Simulation summary

Task: estimate the PBEsol, quasi-harmonic to first order result for LiMgGa4 (P-6m2).
Answer: α_L (directional mean, 300 K, PBEsol) 21.4 ×10⁻⁶ K⁻¹ and PBEsol Grüneisen parameter γ at 300 K 1.55

Task: estimate the r²SCAN+rVV10 result for F2 O1 Si1 (Cmcm).
Answer: calculated direct gap E_g^dir 7.43 eV

Q: What does DFT (r2SCAN) give for half-Heusler YPdSb?
A: The atomic volume is 23.7 A^3/atom.

Q: What does r²SCAN+rVV10 give for S1 Se2 Zr1 (P2_1/m)?
A: The effective hole mass m_h* along the direction of largest mass is 10.14 m0, the VB1–VB2 splitting at the VBM is 0.14 eV, the minimum interband spacing to the next-higher band over near-edge electron states is 0.14 eV, the minimum splitting between the top two valence bands near the VBM is 0.01 eV and the average in-plane m_e* is 0.23 m0.

Task: estimate the G0W0 with spin-orbit coupling result for BaPbS2 (R-3m).
Answer: calculated band-gap energy 2.43 eV

Q: What does DFT (r2SCAN) give for Cu2 In3 Sn1 (Fmm2)?
A: The ΔE_f is 0.01 eV/atom.

Task: estimate the DFT (r2SCAN) result for selenium disulfide (R-3m).
Answer: electron density-of-states effective mass 0.19 m0, lightest principal electron mass 0.13 m0, maximum directional electron effective mass 0.49 m0, interband spacing to the next-higher band at the electron band edge 0.75 eV, density of states effective mass of holes m_dh 6.94 m0 and hole effective mass in the lightest direction 0.51 m0

Q: What does r²SCAN+rVV10 give for cesium tetrafluoroargentate(III) (I4/mcm)?
A: The total magnetic moment per atom is 0.00 Bohr magnetons per atom.

Task: estimate the DFT (r2SCAN) result for La2 S1 Te2 (Cmc2_1).
Answer: electronic contribution to the dielectric constant 7.85

Q: What does linear response in PBEsol give for Hg6In5 (P4/mmm)?
A: The total EPC strength is 2.10.

Task: estimate the phonons alone in r²SCAN, at 300 K result for C2 Hf1 Sc1 (R-3m).
Answer: electronic mean free path ℓ at T = 300 K calculated with r²SCAN 10.1 nm

Task: estimate the r²SCAN, of the electrons alone result for CuAu-type copper indium sulfide.
Answer: refractive index 3.010 and double refraction 0.136
Measurements on CuInS2 (I-42d) find a size of the birefringence of 0.0082 (ne < no). Measurements on CuInS2 (chalcopyrite, I-42d) find a refractive index of 2.6.

Q: What does DFT (r2SCAN) give for CaBe2Ge2-type YIr2Si2?
A: The ΔE_f is -1.15 eV/atom.

Q: What does hybrid DFT (HSE06) give for cesium tin fluoride (R3m)?
A: The calculated direct gap E_g^dir is 4.13 eV and the calculated E_g^SOC is 4.00 eV.

Q: What does DFT (r2SCAN) give for Pt1 Te1 (R-3m)?
A: The charge-current spin polarization P_j (majority spin positive) is 0.0 %, the ω_p,min over all directions is 3.28 eV, the max. eigenvalue of the ω_p tensor is 5.43 eV, the resistivity–mean free path product is 14.3 10⁻¹⁶ Ω m², the product of bulk resistivity and mean free path along the most favourable axis is 11.4 10⁻¹⁶ Ω m² and the ρλ along the worst axis is 28.6 10⁻¹⁶ Ω m².

Task: estimate the DFT (r2SCAN) result for BaPt4Ge12 (Im-3).
Answer: ΔE_f -0.37 eV/atom

Q: What does DFT (r2SCAN) give for Li5 Pt3 Sb4 (P-43m)?
A: The flat-surface solar absorptance is 31 %, the LSPR quality factor −ε′/ε″ (λ = 633 nm) is 2.30, the spectral reflectance at 633 nm is 80 % and the visible light transmittance of a film 10 nm thick is 62 %.

Task: estimate the the Bethe-Salpeter equation (on r²SCAN's bands) result for brucite-type cadmium(II) hydroxide.
Answer: E_b^BSE (lowest singlet exciton) 0.486 eV and ΔE_ST 54.0 meV

Task: estimate the r²SCAN+rVV10 result for BaHg2O2 (C2/m).
Answer: calculated direct gap E_g^dir 2.04 eV

Q: What does a calculation of effective masses (r²SCAN on HSE06's structure, without spin-orbit coupling) give for Ag3 K1 Se2 (C2/m)?
A: The average hole effective mass is 0.71 m0, the electron density-of-states effective mass is 0.15 m0, the lightest principal electron mass is 0.14 m0, the maximum directional electron effective mass is 0.21 m0, the interband spacing to the next-higher band at the electron band edge is 1.50 eV and the density of states effective mass of holes m_dh is 2.13 m0.

Task: estimate the hybrid DFT (HSE06) result for F4 Li11 O9 Ta3 (Cm).
Answer: calculated band-gap energy 2.82 eV

Q: What does DFT (r2SCAN) give for Li2CuSi2 (I41/amd)?
A: The r2SCAN square-wire resistivity ρ (w = 8 nm, T = 300 K) is 26.6 micro-ohm cm.

Task: estimate the DFT (PBEsol) result for trisodium hexahydroaluminate (R-3).
Answer: atomic volume 11.3 A^3/atom
Experimentally, Na3AlH6 (P21/c) has a volume of 10.59 Å³/atom (diffraction).

Task: estimate the anisotropic Eliashberg theory in PBEsol result for ordered BaAuGe0.5Si0.5 (P-6m2).
Answer: anisotropic Eliashberg T_c 5.3 K

Q: What does DFT (r2SCAN) give for Cu3 Na1 Te2 (C2/m) (remark: without LO-TO splitting)?
A: The maximum zone-center phonon frequency (no LO-TO splitting) is 214 cm^-1.

Q: What does r²SCAN+rVV10 give for B2 F2 O3 Sn1 (P31m)?
A: The D_calc is 4.60 g/cm³, the energy above the convex hull of competing phases is -32 meV/atom and the cohesive energy is 5.87 eV/atom.

Task: estimate the DFT (r2SCAN) result for Cs1 H3 Se10 Si4 (R3).
Answer: atomic volume 32.0 A^3/atom

Task: estimate the DFT (r2SCAN) result for Co1 Gd1 H6 Os1 (R3m).
Answer: D_calc 8.30 g/cm³ and cohesive energy 3.70 eV/atom

Q: What does DFT (r2SCAN) give for LaF3 (P63/mmc)?
A: The atomic volume is 13.8 A^3/atom.
Experiment gives it a volume of 13.70 Å³/atom (diffraction).

Task: estimate the r²SCAN, of the electrons alone, at long wavelengths result for O7 P1 V1 Zr1 (P2_13).
Answer: refractive index 1.817 and double refraction 0.000

Task: estimate the DFT (r2SCAN) result for Ag1 Sn1 Y1 (P6_3mc).
Answer: spectrally averaged (700–1350 nm) volume-normalised absorption of a small nanosphere in water 2.6 μm² per μm³ and spectrally averaged (400–700 nm) volume-normalised absorption of a small nanosphere in water 13.1 μm² per μm³

Task: estimate the r²SCAN+rVV10 result for Sc2 Se4 Sn1 (Pnma).
Answer: minimum optical vibrational frequency 9 cm^-1 and ω_max(Γ) with LO–TO splitting 297 cm^-1